r2SCAN+rVV10 run on Ga2Nb3 (space group P4/mbm) finished: volume = 17 Å³ per atom [experimental value: volume = 16.77 Å³/atom (diffraction)]